Simulation summary

We ran PBE+U on KNa₂CrO₃ (space group P4₂/mnm, tetragonal) and found that its a is 9.822 angstrom and its lattice parameter c is 4.770 angstrom.
We ran DFT (r2SCAN) on an isolated sheet of ordered MoS₁.₅Se₀.₅ (-1.5% uniaxial strain along a shortest lattice vector) and found that its strain energy is 2.920 meV/atom and its σ2D (uniaxial, tensile positive) is -2.009 N/m.
We ran DFT (r2SCAN) on HfTi2N3 (space group I4/mmm) and found that its N(E) within ~0.2 eV of EF is 0.358 states/eV per atom.
We ran DFT-PBE on MgCr₄O₈ (space group F4̄3m, cubic) (spins alternating (001) planes) (remark: doubtful) and found that its N(E) within ~0.4 eV of EF is 0.631 states/eV per atom.
When NaCl-type TmN (+1.2% shear strain between [001] and [110]) is calculated with DFT-PBE, the N(E) within ~0.2 eV of EF is 3.506 states/eV per atom, the average electron speed at the Fermi level is 0.724 10⁵ m/s, the DOS spin polarization near EF is -92.94 %, the highest spin magnetic moment among all atomic sites is 1.715 Bohr magnetons, the strain energy is 0.744 meV/atom and the shear stress τ is 1.341 GPa.
We ran optB88-vdW on an isolated sheet of ordered W₀.₅Mo₀.₅Se₁.₅Te₀.₅ and found that its calculated lowest direct band-gap energy E_dir is 1.433 eV.
We ran DFT-PBEsol on GdFe₄Al₈ (space group I4/mmm, tetragonal) (-1.6% biaxial strain in the (001) plane) and found that its a is 8.499 angstrom, its lattice parameter c is 4.998 angstrom, its ρ_calc is 5.487 g/cm³, its mean nearest-neighbour distance is 2.540 angstrom, its minimum first-shell coordination distance d_min of Al is 2.477 angstrom and its distance from Al to its farthest first-shell neighbor is 3.156 angstrom. Experimentally, unstrained GdFe4Al8 (ThMn12 type, I4/mmm) has a = 8.75, c = 5.01 Å (X-ray diffraction).
When CoZnO2 (space group R-3m) (started as C2/m) is calculated with rigid-ion Morse (force field), the energy relative to the P3m1 phase is -66.52 meV/atom.
When TiTaNbCo₉ (space group Amm2, orthorhombic) is calculated with TPSS (remark: doubtful: it includes the strain energy of another functional's geometry), the formation energy per atom is -0.21 eV per atom.
When MgZnO2 (space group Pmc21) (+0.8% uniaxial strain along [100]) is calculated with DFT (LDA), the me* is 0.27 m_0.
When AgInPCl (space group P3m1, trigonal) (+4.5% biaxial strain in the (10-10) plane, other dimensions held) is calculated with revPBE (remark: without LO-TO splitting), the highest optical phonon frequency at Γ is 288 1/cm.
We ran DFT-PBE on CrZn2Te3 (space group Imm2) (at 1.5 GPa) and found that its N(E) within ~0.2 eV of EF is 0.403 states/eV per atom, its DOS spin polarization near EF is 100 % and its highest spin magnetic moment among all atomic sites is 3.602 Bohr magnetons.
We ran DFT-PBE on ordered Hf₀.₅Ti₀.₅N (space group P4/mmm, tetragonal) (+0.8% uniaxial strain along [110]) and found that its V/N is 10.7 A^3/atom.
We ran hybrid DFT (HSE06) on an isolated sheet of BiSb₃S₆ and found that its calculated lowest direct band-gap energy E_dir is 1.476 eV.
We ran revPBE on austenite (Fe) (remark: not the ground state) and found that its V/N is 10.9 A^3/atom. Experimentally, Fe (Fm-3m) has a volume of 11.58 Å³/atom (diffraction).
We ran DFT-PBE on LuTaO₄ (space group P4̄m2, tetragonal) (remark: doubtful) and found that its me* is 0.69 m_0.
When LuCr₄Al₈ (space group I4/mmm, tetragonal) (at 4 GPa) is calculated with TPSS, the N(E) within ~0.4 eV of EF is 0.728 states/eV per atom.
When TaTi₂RuO₈ (space group Pmmm, orthorhombic) is calculated with DFT (r2SCAN), the V/N is 10.9 A^3/atom.
We ran DFT-PBEsol on ordered Sn₀.₅Ge₀.₅Te (space group C2/m, monoclinic) (C2/m order) and found that its ρ_calc is 6.533 g/cm³, its mean nearest-neighbour distance is 2.993 angstrom, its a is 7.487 angstrom, its length of lattice vector b is 12.94 angstrom, its lattice parameter c is 7.453 angstrom and its angle β between the conventional lattice vectors a and c is 109.4 deg.
When Li₅PS₄Cl₂ (space group Amm2, orthorhombic) (-0.5% biaxial strain in the (001) plane) is calculated with PET-OMAD-S (machine-learned potential), the V/N is 17.9 A^3/atom.
When SnAs₂Se₂Te₂ (space group R3m, rhombohedral) (on the lattice of SnSb2Se2Te2) is calculated with rev-vdW-DF2 (remark: doubtful), the N(E) within ~0.2 eV of EF is 0.066 states/eV per atom.
When Sr₃ReH₇ (space group P6₃/mmc, hexagonal) (-3% uniaxial strain along [0001]) is calculated with DFT-PBEsol, the me* is 0.92 m_0.
When In4GaP5 (space group Cm) (+3% biaxial strain in the (010) plane, other dimensions held) is calculated with PET-OMat-S+D3(BJ) (machine-learned potential), the strain energy is 20.95 meV/atom and the mean in-plane stress (negative in compression) is 4.273 GPa.
We ran PET-OMat-S (machine-learned potential) on Cd₂AsBr (space group P3m1, trigonal) (remark: without LO-TO splitting) and found that its highest optical phonon frequency at Γ is 199 1/cm.
When NaZnP (space group P4/nmm, tetragonal) is calculated with DFT-PBEsol (remark: doubtful), the average electronic part of the relative permittivity is 9.541.
When YGaAlN₃ (space group Cm, monoclinic) is calculated with mBJ, the me* is 0.80 m_0.
We ran PET-OMat-S (machine-learned potential) on ordered InP₀.₇₅As₀.₂₅ (space group Cm, monoclinic) and found that its B0 is 55 GPa.
We ran DFT-PBEsol on PdNi2 (space group Immm) (+1% biaxial strain in the (010) plane) and found that its a is 2.631 angstrom, its length of lattice vector b is 3.473 angstrom, its lattice parameter c is 7.854 angstrom, its ρ_calc is 10.36 g/cm³, its mean nearest-neighbour distance is 2.510 angstrom and its minimum first-shell coordination distance d_min of Pd is 2.561 angstrom.
When normal spinel Mg₂SnO₄ (space group Fd3̄m, cubic) is calculated with DFT-PBEsol, the calculated lowest direct band-gap energy E_dir is 1.982 eV.
We ran MACE-MPA-0 (machine-learned potential) on Al₄P₂BiSb (space group Pmm2, orthorhombic) (+2.4% uniaxial strain along [010]) and found that its lowest zone-center optical phonon frequency (negative if imaginary) is 56.82 1/cm.
We ran MACE-MPA-0 (machine-learned potential) on CuPt-ordered GaAs₀.₅Sb₀.₅ and found that its V/N is 26.8 A^3/atom.
We ran PBE+D3(BJ) on Ga4Te2SeS (space group P3m1) and found that its V/N is 26.4 A^3/atom.